Calculated properties

## Si2N2O, (110) film, about 9 Å thick, with As for the outermost N
DFT-LDA results
VBM depth below vacuum: 5.53 eV

## monoclinic Si2GeSn (space group No. 8)
SevenNet-0 (machine-learned potential) results
heat of formation: 0.07 eV/atom

## CeTe (space group Fm-3m)
DFT (PBEsol) results
total magnetic moment per atom: 0.44 μ_B/atom

## ferroelectric LiNbO3 (space group No. 161), (11-20) surface plane, 10.4 Å film
DFT-LDA results
VBM depth below vacuum: 6.89 eV

## rhombohedral HfZr (space group No. 166), (10-10) surface plane, 3.6 Å film
DFT (PBEsol) results
average nearest-neighbour interatomic distance: 2.908 Å
slab thickness between the outermost nuclei: 2.904 Å
minimum atomic pair distance r_min: 2.872 Å

## NiAs-type CrSb
DFT (PBEsol) results
electronic density of states near the Fermi level (within about 0.2 eV): 0.583 states/eV per atom
Fermi velocity averaged over the Fermi surface: 4.524 10⁵ m/s
DOS spin polarization near EF: 24.20 %
largest atomic spin magnetic moment: 2.638 Bohr magnetons
experiment: ordered moment 2.7 μB (B8_1 (NiAs type), for Cr, given as 2S, below Neel point, neutron diffraction)

## rhombohedral Sn2PbSi (space group No. 160), (11-20) surface plane, 6.7 Å film
r2SCAN meta-GGA results
calculated band gap: 0.00 eV

## PbWO4 (space group C2/c), neutral W-on-Pb antisite, 24-atom cell
DFT-LDA results
average outward breathing displacement of the defect's nearest neighbours: -0.248 Å
maximum host-atom displacement: 0.966 Å

## orthorhombic InI (space group No. 63), (001) surface plane, 7.0 Å film
DFT-LDA results
remark: doubtful: it includes the strain energy of another functional's geometry
surface energy σ: 0.25 J/m^2

## rhombohedral GaAlO3 (space group No. 161), (11-20) surface plane, 9.9 Å film
HSE06@PBE results
calculated lowest direct band-gap energy E_dir: 3.793 eV
experiment: GaAlO3 (alloy, R-3c): band gap 6.45 eV (film, XPS energy-loss onset)

## orthorhombic Nb2AsP (space group No. 44)
PET-OMat-S (machine-learned potential) results
frequency of the lowest Γ-point optical mode (negative values denote imaginary frequencies): 154.7 cm-1

## Cu3NiAl4 (space group Im-3m)
r2SCAN meta-GGA results
remark: doubtful: it includes the strain energy of another functional's geometry
heat of formation: -0.33 eV/atom

## orthorhombic Cd2ZnS2Se (space group No. 44), (100) surface plane, 4.1 Å film
HSE06@PBE results
electron affinity (EA): 3.39 eV

## tetragonal Cd2ZnTe3 (space group No. 119), Zn_Cd[0], 30-atom cell, from the pure elements
PET-OMAD-S (machine-learned potential) results
defect formation enthalpy ΔHf: -0.02 eV

## trigonal Bi2Se (space group No. 164), Cl_Se (6-fold site), 1 in 12
r2SCAN meta-GGA results
electronic density of states near the Fermi level (within about 0.4 eV): 0.459 states/eV per atom

## monoclinic Sn2PbSiGe4 (space group No. 6)
r2SCAN meta-GGA results
electronic density of states near the Fermi level (within about 0.4 eV): 0.083 states/eV per atom
highest zone-center phonon frequency of the computed cell: 347.2 cm-1
formation energy referenced to the Pm phases of SnSiGe2 and SnPbGe2: 29.84 meV per atom

## CrB (space group Cmcm), (001) surface, 5.8 Å film
DFT (PBEsol) results
remark: doubtful
electronic density of states near the Fermi level (within about 0.2 eV): 0.970 states/eV per atom

## trigonal CdZnSeTe (space group No. 156)
DFT (PBE) results
remark: doubtful: it includes the strain energy of another functional's geometry
heat of formation: -0.53 eV/atom

## rhombohedral Zr2IrAuSn2 (space group No. 160), (11-20) surface plane, 9.0 Å film
DFT-LDA results
WF: 4.41 eV

## TaNb3, slab cut parallel to the (110) plane, about 12 Å thick, with Au for the outermost Nb
DFT (PBEsol) results
average nearest-neighbour interatomic distance: 2.762 Å
height difference Δz between the highest and lowest atoms: 9.113 Å
distance from a substituted site to the nearest host atom in the film: 2.764 Å

## monoclinic HfTiSn2S8 (space group No. 12)
DFT-LDA results
heat of formation: -1.02 eV/atom

## GaAlN2 (space group Cm), neutral Ga vacancy (site 1 of 3), 36-atom cell, from the pure elements
DFT (PBEsol) results
defect formation enthalpy ΔHf: 7.67 eV

## tetragonal SrN2 (space group No. 139), (110) surface plane, 13.6 Å film
DFT-LDA results
electronic density of states near the Fermi level (within about 0.2 eV): 0.522 states/eV per atom

## GaN, (10-10) surface plane, 11.2 Å film
HSE06@PBE results
VBM depth below vacuum: 6.52 eV
experiment: GaN (P63mc): ionisation energy 7.5 eV (p-type; sum of electron affinity and band gap)